Simulation summary

Crystal  Space group  Method  Result  observed
BrGa₃Ge₃Na₄O₁₂ sodalite  -  r²SCAN  volume 16.8 Å³ per atom  -
C9H13NO5  P-1  r²SCAN+rVV10 shifted to the HSE06 gap  refractive index at long wavelengths 1.66; electronic permittivity 2.74; refractive index at 589 nm 1.69; birefringence at long wavelengths 0.269; birefringence at 589 nm 0.312; Abbe number 27  -
scandium chromium zinc carbide (Sc₂Cr₄Zn₃C₃)  C2/c  r²SCAN  states at the Fermi level per eV per atom of its element (Sc 3d) 0.36; states at the Fermi level per eV per atom of its element (Cr 3d) 0.64; states at the Fermi level per eV per atom of its element (Zn 3d) 0.008; states at the Fermi level per eV per atom of its element (C 2p) 0.12  -
ScMg₂TiCu₄ intermetallic  P4/mmm  r²SCAN  interband ε2 (3 eV) 11; interband ε2 (5 eV) 9.2  -
silver zinc fluoride (Ag₂ZnF₅)  Cc  HSE06  calculated least direct gap 0.82 eV  -
La₆RhAl₂ intermetallic  P6̄2m  r²SCAN  elastic constant (C11) 60.8 GPa; elastic constant (C12) 22.6 GPa; elastic constant (C13) 26.9 GPa; elastic constant (C33) 48.0 GPa; elastic constant (C44) 18.5 GPa  -
BrCu₆O₈Y  Fm3̄m  r²SCAN  net magnetic moment 0.12 μB per atom  -
C₃H₄N₆O  P2₁/c  r²SCAN+rVV10  volume 9.5 Å³ per atom  volume = 10.09 Å³/atom (200 K, diffraction)
barium cobalt oxide (BaCo₃O₆)  C2/m  r²SCAN+U  elastic constant (C11) 280 GPa; elastic constant (C12) 79.9 GPa; elastic constant (C13) 47.0 GPa; elastic constant (C22) 277 GPa; elastic constant (C23) 49.2 GPa; elastic constant (C33) 191 GPa  -
AgB₂O₆P  C2/c  r²SCAN+rVV10 shifted to the HSE06 gap  refractive index at long wavelengths 1.70; electronic permittivity 2.90; refractive index at 589 nm 1.72; birefringence at long wavelengths 0.049; birefringence at 589 nm 0.053; Abbe number 51  -
Ca₈NiAg₂ intermetallic  C2/m  r²SCAN  electrons per atom (filled shells, Ni 3d) 9.3; band centre from the Fermi level (filled shells, Ni 3d) -1.55 eV; electrons per atom (filled shells, Ag 4d) 9.9; band centre from the Fermi level (filled shells, Ag 4d) -5.12 eV  -
CaLaIr₂Zn intermetallic  Imm2  r²SCAN  plasma frequency 3.35 eV; rms Fermi velocity 4.82 ×10⁵ m/s; resistivity times mean free path 22.1 ×10⁻¹⁶ Ω m²; lowest plasma frequency 2.98 eV; highest plasma frequency 3.77 eV; resistivity times mean free path along best axis 16.9 ×10⁻¹⁶ Ω m²  -
Y₂Rh₄Ga₅ intermetallic  Fmmm  r²SCAN  plasma frequency 2.80 eV; rms Fermi velocity 3.12 ×10⁵ m/s; resistivity times mean free path 21.7 ×10⁻¹⁶ Ω m²; lowest plasma frequency 2.34 eV; highest plasma frequency 3.42 eV; resistivity times mean free path along best axis 17.5 ×10⁻¹⁶ Ω m²  -
Ca₂CoSn₂ intermetallic  C2/m  r²SCAN  states at the Fermi level per eV per atom of its element (Ca 3d) 0.28; states at the Fermi level per eV per atom of its element (Co 3d) 0.73; states at the Fermi level per eV per atom of its element (Sn 5s) 0.019; states at the Fermi level per eV per atom of its element (Sn 5p) 0.39  -
Mg4IrPd3  P4/mmm  r²SCAN  states at the Fermi level 0.27 per eV per atom  -
potassium vanadyl phosphate  P2₁2₁2₁  r²SCAN+U shifted to the HSE06 gap  refractive index at long wavelengths 1.66; electronic permittivity 2.75; refractive index at 589 nm 1.68; birefringence at long wavelengths 0.143; birefringence at 589 nm 0.153; Abbe number 47  -